{"formula": "V2Fe4H", "sg": "P4/mmm, No. 123", "xc": "r2SCAN meta-GGA", "density [g/cm³]": 7.17, "energy above competing phases [meV/atom]": 59, "cohesive energy [eV/atom]": 4.42, "states at Fermi level [per eV per atom]": 0.45}
{"formula": "ThC2 (thorium dicarbide)", "sg": "I4/mmm, No. 139", "measured": "ThC2 (C2/c): volume 14.69 Å³/atom (diffraction)", "xc": "r2SCAN meta-GGA", "volume [Å³/atom]": 15.4}
{"formula": "MgCN2 (magnesium cyanamide)", "sg": "R-3m, No. 166", "xc": "HSE06 hybrid DFT", "calculated band gap [eV]": 5.05}
{"formula": "Mg2NF", "sg": "Pmma, No. 51", "xc": "r2SCAN meta-GGA", "electronic permittivity": 3.57, "lowest optical vibration at Γ [cm⁻¹]": 81, "highest vibration at Γ, with the longitudinal shift [cm⁻¹]": 746, "mean frequency of the polar vibrations [cm⁻¹]": 273}